First-principles data

ordered CdSe₀.₅Te₀.₅ (space group Ima2) | r2SCAN meta-GGA | crystallographic density Dx: 5.597 g/cc | mean nearest-neighbour distance: 2.708 angstrom | a: 8.975 angstrom | unit-cell edge length b: 8.976 angstrom | lattice parameter c: 12.71 angstrom
Ru₂FeSn (space group Fm3̄m), (001) in-plane biaxial strain of -2.4% | DFT (PBEsol) | crystallographic density Dx: 10.97 g/cc | mean nearest-neighbour distance: 2.647 angstrom | shortest Ru–neighbor distance in the first coordination shell: 2.647 angstrom | maximum first-shell Ru–neighbour separation r_max: 2.647 angstrom | (001) out-of-plane strain: 2.981 %
NaLiO (space group I4/mmm) | DFT (PBE) | crystallographic density Dx: 1.629 g/cc | mean nearest-neighbour distance: 1.980 angstrom | a: 9.042 angstrom | lattice parameter c: 4.583 angstrom | minimum nearest-neighbour distance for Li: 1.791 angstrom
PdPtNi₆Si₈ (space group Pm) | DFT (PBEsol) | crystallographic density Dx: 7.254 g/cc | mean nearest-neighbour distance: 2.294 angstrom | a: 5.255 angstrom | unit-cell edge length b: 3.366 angstrom | lattice parameter c: 11.37 angstrom | lattice angle β of the conventional cell: 90.00 deg
Y₂O₃ (space group P4̄m2) | DFT (PBEsol) | crystallographic density Dx: 4.896 g/cc | mean nearest-neighbour distance: 2.250 angstrom | a: 3.740 angstrom | lattice parameter c: 5.475 angstrom | average nearest-neighbor distance at the 6-coordinate Y site: 2.283 angstrom [experiment: Y2O3 (Ia-3): density = 5.031 g/cm³ (theoretical density of full-dense solid)]
ordered Ba₀.₅Ca₀.₅CuO₂ (space group Amm2) | DFT (PBE) | crystallographic density Dx: 5.001 g/cc | mean nearest-neighbour distance: 2.058 angstrom | a: 4.021 angstrom | unit-cell edge length b: 3.738 angstrom | lattice parameter c: 16.28 angstrom | average nearest-neighbor distance at the 7-coordinate Ca site: 2.648 angstrom
Ba₃Pb₂O₇ (space group I4/mmm) | DFT (PBEsol) | crystallographic density Dx: 7.755 g/cc | mean nearest-neighbour distance: 2.289 angstrom | a: 4.304 angstrom | lattice parameter c: 21.70 angstrom | average nearest-neighbor distance at the 6-coordinate Pb site: 2.151 angstrom
BaAl₂PbO₆ (space group R32) | DFT (PBE) | crystallographic density Dx: 7.020 g/cc | mean nearest-neighbour distance: 2.044 angstrom | a: 5.461 angstrom | lattice parameter c: 13.59 angstrom
LuNi₄Sn (space group F4̄3m), (001) in-plane biaxial strain of +1% | DFT (PBE) | crystallographic density Dx: 10.13 g/cc | mean nearest-neighbour distance: 2.606 angstrom | shortest Ni–neighbor distance in the first coordination shell: 2.469 angstrom | maximum first-shell Ni–neighbour separation r_max: 2.504 angstrom | (001) out-of-plane strain: -1.170 %
LiPt₂ (space group Fd3̄m) | DFT (PBE) | crystallographic density Dx: 12.85 g/cc | mean nearest-neighbour distance: 2.779 angstrom | a: 7.433 angstrom | average nearest-neighbor distance at the 16-coordinate Li site: 3.116 angstrom [experiment: a = 7.6 Å (diffraction)]
ordered CdSn₀.₅Ge₀.₅O₃ (space group R3) | DFT (PBEsol) | crystallographic density Dx: 7.491 g/cc | mean nearest-neighbour distance: 1.984 angstrom | a: 5.407 angstrom | average nearest-neighbor distance at the 6-coordinate Cd site: 2.369 angstrom
orthorhombic CaH₂ | DFT (PBEsol) | crystallographic density Dx: 2.043 g/cc | mean nearest-neighbour distance: 2.267 angstrom | a: 5.806 angstrom | unit-cell edge length b: 3.530 angstrom | lattice parameter c: 6.678 angstrom | average nearest-neighbor distance at the 9-coordinate Ca site: 2.372 angstrom [experiment: density = 1.9 g/cm³ (298 K), a = 5.925, b = 3.581, c = 6.776 Å (diffraction, on the paper's own axes)]
BaAl₂SnO₆ (space group R32) | DFT (PBE) | crystallographic density Dx: 5.871 g/cc | mean nearest-neighbour distance: 2.016 angstrom | a: 5.411 angstrom | lattice parameter c: 13.59 angstrom | average nearest-neighbor distance at the 3-coordinate Sn site: 2.074 angstrom
Zr₃Si₃N₈ (space group P6̄) | DFT (PBEsol) | crystallographic density Dx: 4.128 g/cc | mean nearest-neighbour distance: 1.832 angstrom | a: 8.331 angstrom | lattice parameter c: 3.146 angstrom | average nearest-neighbor distance at the 4-coordinate Zr site: 2.035 angstrom
ZnAuScO₄ (space group R3m) | DFT (PBEsol) | crystallographic density Dx: 7.011 g/cc | mean nearest-neighbour distance: 2.047 angstrom | a: 3.450 angstrom | lattice parameter c: 25.59 angstrom | average nearest-neighbor distance at the 5-coordinate Sc site: 2.047 angstrom
Ba₂SiNbS₆ (space group P3̄m1) | DFT (PBEsol) | crystallographic density Dx: 4.466 g/cc | mean nearest-neighbour distance: 2.531 angstrom | a: 6.685 angstrom | lattice parameter c: 5.649 angstrom | average nearest-neighbor distance at the 6-coordinate Nb site: 2.456 angstrom
MoIr₂B₄ (space group Immm) | DFT (PBE) | crystallographic density Dx: 12.83 g/cc | mean nearest-neighbour distance: 2.025 angstrom | a: 3.225 angstrom | unit-cell edge length b: 3.283 angstrom | lattice parameter c: 12.80 angstrom | average nearest-neighbor distance at the 7-coordinate Ir site: 2.284 angstrom
ordered Zn₀.₅Cd₀.₅O (space group P4/mmm) | DFT (PBEsol) | crystallographic density Dx: 7.590 g/cc | mean nearest-neighbour distance: 2.252 angstrom | a: 3.192 angstrom | lattice parameter c: 4.504 angstrom | average nearest-neighbor distance at the 6-coordinate Zn site: 2.256 angstrom
Co₃Rh (space group P6̄m2) | DFT (PBEsol) | crystallographic density Dx: 10.19 g/cc | mean nearest-neighbour distance: 2.460 angstrom | a: 2.553 angstrom | lattice parameter c: 8.072 angstrom | average nearest-neighbor distance at the 12-coordinate Rh site: 2.562 angstrom
cubic SrHfO3 (space group Pm-3m) | DFT-LDA | crystallographic density Dx: 7.769 g/cc | mean nearest-neighbour distance: 2.201 angstrom | a: 4.064 angstrom | average nearest-neighbor distance at the 6-coordinate Hf site: 2.032 angstrom [experiment: a = 4.08 Å (perovskite, cubic perovskite cell); SrHfO3 (orthorhombic perovskite, Pnma): density = 7.6 g/cm³]
NbN (space group P6₃mc) | DFT (PBE) | crystallographic density Dx: 6.718 g/cc | mean nearest-neighbour distance: 1.982 angstrom | a: 3.187 angstrom | lattice parameter c: 6.009 angstrom | minimum nearest-neighbour distance for Nb: 1.982 angstrom [experiment: NbN (δ, cubic, Fm-3m): density = 8.3 g/cm³]
WSiC2 (space group P3m1), P3m1 order with 25% unlike pairs | DFT (PBEsol) | crystallographic density Dx: 8.554 g/cc | mean nearest-neighbour distance: 1.931 angstrom | a: 3.089 angstrom | lattice parameter c: 22.17 angstrom
Ga₅AlN₆ (space group P3m1) | DFT (PBE) | crystallographic density Dx: 5.495 g/cc | mean nearest-neighbour distance: 1.950 angstrom | a: 3.203 angstrom | lattice parameter c: 15.63 angstrom | average nearest-neighbor distance at the 4-coordinate N site: 1.959 angstrom
Li₂DyIn (space group Fm3̄m) | DFT (PBE) | crystallographic density Dx: 5.707 g/cc | mean nearest-neighbour distance: 3.019 angstrom | a: 6.972 angstrom | average nearest-neighbor distance at the 8-coordinate Dy site: 3.019 angstrom
PbHgSTe (space group P4/mmm) | DFT (PBEsol) | crystallographic density Dx: 8.766 g/cc | mean nearest-neighbour distance: 2.914 angstrom | a: 4.121 angstrom | lattice parameter c: 6.330 angstrom | average nearest-neighbor distance at the 6-coordinate Hg site: 2.998 angstrom
Co₃NiTi₂ (space group Amm2) | DFT (PBEsol) | crystallographic density Dx: 7.883 g/cc | mean nearest-neighbour distance: 2.443 angstrom | a: 3.626 angstrom | unit-cell edge length b: 3.527 angstrom | lattice parameter c: 10.91 angstrom | average nearest-neighbor distance at the 14-coordinate Ti site: 2.703 angstrom
B2 CoFe (space group Pm-3m), -1% biaxial strain in the (001) plane | DFT (PBEsol) | crystallographic density Dx: 8.764 g/cc | mean nearest-neighbour distance: 2.418 angstrom | shortest Fe–neighbor distance in the first coordination shell: 2.418 angstrom | maximum first-shell Fe–neighbour separation r_max: 2.418 angstrom | (001) out-of-plane strain: 1.191 % [experiment: unstrained CoFe (wairauite, Pm-3m): density = 8.2 g/cm³]
HfTe₂ (space group Pa3̄) | r2SCAN+D3(BJ) | crystallographic density Dx: 8.194 g/cc | mean nearest-neighbour distance: 2.893 angstrom | a: 7.058 angstrom | minimum nearest-neighbour distance for Hf: 2.893 angstrom
AgCrS2 (space group R3m) | DFT (PBE) | crystallographic density Dx: 5.039 g/cc | mean nearest-neighbour distance: 2.413 angstrom | a: 3.543 angstrom | lattice parameter c: 20.36 angstrom | average distance from the S site to the atoms in its nearest-neighbour shell: 2.508 angstrom [experiment: a = 3.498, c = 20.537 Å (rhombohedral, 300 K, hexagonal setting, neutron powder diffraction)]
CdTe (space group P6₄22) | DFT (PBEsol) | crystallographic density Dx: 6.563 g/cc | mean nearest-neighbour distance: 2.837 angstrom | a: 4.526 angstrom | average nearest-neighbor distance at the 4-coordinate Cd site: 2.837 angstrom [experiment: CdTe (zincblende, F-43m): density = 5.87 g/cm³]
BaAg₂As₂ (space group I4/mmm) | DFT (PBE) | crystallographic density Dx: 6.925 g/cc | mean nearest-neighbour distance: 2.868 angstrom | a: 4.594 angstrom | lattice parameter c: 11.43 angstrom | average nearest-neighbor distance at the 4-coordinate Ag site: 2.760 angstrom [experiment: a = 4.603, c = 10.867 Å (295 K, diffraction)]
SbB₃N₄ (space group P6̄m2) | rVV10 | crystallographic density Dx: 3.747 g/cc | mean nearest-neighbour distance: 1.740 angstrom | a: 3.011 angstrom | lattice parameter c: 11.86 angstrom | average nearest-neighbor distance at the 3-coordinate Sb site: 1.739 angstrom